Benchmark for 6H-SrMnO3

Bulk modulus: calculated: r2SCAN+U 156 GPa | measured: 143.7 GPa (6-layer polytype, powder, synchrotron XRD in diamond anvil cell)